Calculations on SiGe [P63mc, no. 186] with GFN1-xTB (tight binding) (remark: without LO-TO splitting) yield a highest phonon wavenumber at q = 0 (without LO–TO splitting) of 438 cm⁻¹. Measurements on Si0.5Ge0.5 (diamond-type random alloy, Fd-3m) find a highest zone-centre phonon of 490 cm⁻¹ (film, 300 K, Raman scattering).
With SevenNet-l3i5 (machine-learned potential), we obtain for ZnIn2GeO6 [R-3, no. 148] (remark: without LO-TO splitting) a highest phonon wavenumber at q = 0 (without LO–TO splitting) of 644 cm⁻¹.
With PBE0@PBE, we obtain for Na2In2S3 [C2/m] (+1.6% biaxial strain in the (010) plane, other dimensions held) a computed energy gap of 2.72 eV.
Calculations on Cs2TlBiBr6 [Fm-3m] with DFT-PBE yield a computed min. direct gap of 1.751 eV.
With DFT-PBEsol, we obtain for KScHf2O6 [P4/mmm] an average volume per atom of 13.0 Å³ per atom.
With DFT-PBEsol, we obtain for rhombohedral KNbO3 [R3m, no. 160] (+1% uniaxial strain along [11-20]) (remark: doubtful) a directional harmonic mean hole mass ⟨1/mh*⟩⁻¹ of 1.512 m_0.
With DFT-HSE06, we obtain for a 2D sheet of HgSnS2 a computed energy gap of 1.09 eV.
With DFT-HSE06, we obtain for SnGeO4 [Cmmm, no. 65] a computed min. direct gap of 2.879 eV.